{"compound": "zirconium cobalt germanide Zr2CoGe2", "space_group": "#12", "system": "at 10 GPa", "method": "DFT (r2SCAN)", "a-axis length [Å]": 9.714, "lattice constant b [Å]": 3.889, "unit cell dimension c [Å]": 9.437, "volumetric mass density [g/cc]": 8.115, "mean nearest-neighbour distance [Å]": 2.461, "minimum first-shell coordination distance d_min of Co [Å]": 2.264}
{"compound": "TiSi3C4", "space_group": "Amm2", "method": "GFN1-xTB (tight binding)", "remark": "without LO-TO splitting", "ω_max(Γ) [cm-1]": 734}
{"compound": "C4H6O2", "space_group": "#14", "system": "at 1.5 GPa", "method": "r2SCAN+D3(BJ)", "remark": "doubtful: the cell isn't fully relaxed", "CBM effective mass [m_e]": 8.12}
{"compound": "CO2", "space_group": "#166", "system": "at 1 GPa", "method": "PBEsol+D4", "mean atomic volume [Å³ per atom]": 13.3, "lab value": "CO2 (Pa-3) at ambient pressure: volume = 14.82 Å³/atom (150 K, diffraction)"}